{"compound": "monoclinic Zr3HfSi3Ge", "space_group": "Pm, No. 6", "method": "PBE", "average Zr-site bond length (7 nearest neighbors) [Å]": 2.797}
{"compound": "rock-salt erbium arsenide", "method": "r2SCAN", "remark": "not the ground state", "electronic DOS in a window of about ±0.2 eV centered on the Fermi energy [states/eV per atom]": 3.477, "average Fermi velocity [10⁵ m/s]": 0.560, "spin polarization near E_F [%]": -96.12, "largest on-site spin moment [Bohr magnetons]": 2.756}
{"compound": "BN", "space_group": "P63/mmc", "system": "+2% biaxial strain in the (0001) plane", "method": "r²SCAN+rVV10", "computed band gap [eV]": 3.95, "measured": "unstrained BN (hexagonal, P63/mmc): band gap 6.4 eV (approximate)"}
{"compound": "trigonal zinc germanium nitride", "space_group": "P3m1, No. 156", "system": "at the lattice parameters of ZnSiN2", "method": "CHGNet 0.3.0 (machine-learned potential)", "G_Hill [GPa]": 28.17, "modulus of elasticity (Hill average) [GPa]": 81.23, "elastic constant C11 [GPa]": 274.1, "elastic constant C12 [GPa]": 215.1, "elastic constant C13 [GPa]": 189.5, "elastic constant C33 [GPa]": 354.4}
{"compound": "tetragonal PbCdSe2", "space_group": "P4/mmm, No. 123", "method": "PW91", "electronic DOS in a window of about ±0.2 eV centered on the Fermi energy [states/eV per atom]": 0.168}
{"compound": "trigonal V2SSe2", "space_group": "P-3m1, No. 164", "method": "PBE+D3(BJ)", "electronic DOS in a window of about ±0.2 eV centered on the Fermi energy [states/eV per atom]": 0.663, "spin polarization near E_F [%]": 97.21, "largest on-site spin moment [Bohr magnetons]": 1.898}
{"compound": "Sc4AlN5", "space_group": "R-3m", "method": "MACE-MPA-0 (machine-learned potential)", "bulk modulus K [GPa]": 209}
{"compound": "monoclinic Al6NbHf", "space_group": "C2/m, No. 12", "method": "PBEsol", "average Hf-site bond length (12 nearest neighbors) [Å]": 2.869}
{"compound": "rock-salt AgCl", "space_group": "Fm-3m", "system": "started as P21/m", "method": "HSE06@PBE", "computed band gap [eV]": 2.35, "measured": "band gap 3.25 eV"}
{"compound": "trigonal C2Si", "space_group": "P3m1, No. 156", "system": "ε_biax = -2.4% in the (0001) plane", "method": "PBE", "static dielectric constant": 9.1}
{"compound": "hexagonal SiGe", "space_group": "P6_3/mmc, No. 194", "method": "LAK", "remark": "doubtful: it includes the strain energy of another functional's geometry", "ΔE_f [eV atom⁻¹]": 0.64}
{"compound": "delta2-molybdenum mononitride", "method": "SevenNet-0 (machine-learned potential)", "average volume per atom [Å^3/atom]": 10.2, "measured": "MoN (P63mc): volume 10.01 Å³/atom (diffraction)"}
{"compound": "monoclinic AlSc5N6", "space_group": "C2/m, No. 12", "method": "r2SCAN", "hole effective mass (harmonic mean over directions) [m_0]": 0.394}
{"compound": "KYHg2Cl8", "space_group": "Cm", "method": "PBEsol", "ΔE_f [eV atom⁻¹]": -1.37}
{"compound": "monoclinic Zn3CdMg2O6", "space_group": "Cm, No. 8", "system": "ε_biax = +1% in the (001) plane", "method": "PBE", "remark": "doubtful: the differences between the cells may be largely numerical noise or rounding", "m_e* [m_0]": 0.20}
{"compound": "Hf4SSe6Te", "space_group": "P3m1", "method": "PBE+D3(BJ)", "average volume per atom [Å^3/atom]": 24.3}
{"compound": "CsCl-type ruthenium monosilicide", "system": "-4.5% [001] uniaxial strain, lateral dimensions fixed", "method": "PBEsol", "lowest optical phonon frequency at Γ (imaginary shown as negative) [cm⁻¹]": 278.1}
{"compound": "Ta2W3VC6", "space_group": "Cm", "system": "-1% biaxial strain in the (010) plane", "method": "r2SCAN", "lattice constant a [Å]": 5.839, "unit cell dimension b [Å]": 5.671, "lattice parameter c [Å]": 7.723, "ρ [g/cm^3]": 13.71, "mean nearest-neighbour (NN) spacing [Å]": 2.178, "minimum first-shell coordination distance d_min of V [Å]": 2.143}
{"compound": "trigonal SnHfSe4", "space_group": "P-3m1, No. 164", "method": "PBE+D3(BJ)", "computed band gap [eV]": 0.28}
{"compound": "WReS3Te", "space_group": "P3m1", "method": "r²SCAN+rVV10", "net magnetization [μB/atom]": 0.10}
{"compound": "cotunnite-type SnCl2", "space_group": "Pnma", "system": "+4.5% biaxial strain in the (100) plane", "method": "HSE06@PBE", "computed band gap [eV]": 3.88, "measured": "unstrained SnCl2 (Pnma): band gap 3.9 eV"}
{"compound": "orthorhombic barium iodide", "space_group": "Pnma, No. 62", "method": "PBEsol", "remark": "without LO-TO splitting", "highest phonon wavenumber at q = 0 (without LO–TO splitting) [cm⁻¹]": 110}
{"compound": "ScBi2FeO6", "space_group": "R3", "system": "+1% biaxial strain in the (0001) plane", "method": "r2SCAN", "remark": "not the ground state", "largest on-site spin moment [Bohr magnetons]": 3.861}
{"compound": "cubic Sc4ZnCdO8", "space_group": "F-43m, No. 216", "method": "MACE-MPA-0 (machine-learned potential)", "remark": "without LO-TO splitting", "highest phonon wavenumber at q = 0 (without LO–TO splitting) [cm⁻¹]": 622}
{"compound": "trigonal SnSiGe2", "space_group": "P3m1, No. 156", "system": "at 6 GPa", "method": "rSCAN", "electronic DOS in a window of about ±0.2 eV centered on the Fermi energy [states/eV per atom]": 0.059}
{"compound": "rhombohedral Cr3MgLi2O8", "space_group": "R-3m, No. 166", "method": "PBE+U", "lattice constant a [Å]": 5.856, "lattice parameter c [Å]": 14.69}
{"compound": "rhombohedral copper(II) stannate", "space_group": "R32, No. 155", "method": "r²SCAN+rVV10", "net magnetization [μB/atom]": 0.20}
{"compound": "orthorhombic TiHfMg4Se8", "space_group": "P222_1, No. 17", "method": "PBEsol", "ΔE_f [eV atom⁻¹]": -1.16}
{"compound": "tetragonal Zn4P2S", "space_group": "P4/mmm, No. 123", "system": "at the lattice parameters of Zn4As2S", "method": "PBE+D3", "computed band gap [eV]": 0.00}
{"compound": "orthorhombic Ti3CaBa2O9", "space_group": "Cmmm, No. 65", "method": "MACE-MPA-0+D3(BJ) (machine-learned potential)", "remark": "without LO-TO splitting", "highest phonon wavenumber at q = 0 (without LO–TO splitting) [cm⁻¹]": 790}
{"compound": "ZrTiN2", "space_group": "P4/mmm", "method": "PBEsol", "remark": "doubtful: it includes the strain energy of another functional's geometry", "ΔE_f [eV atom⁻¹]": -1.88}
{"compound": "monoclinic ZnSrSi2O6", "space_group": "C2/c, No. 15", "method": "SevenNet-0 (machine-learned potential)", "bulk modulus K [GPa]": 97}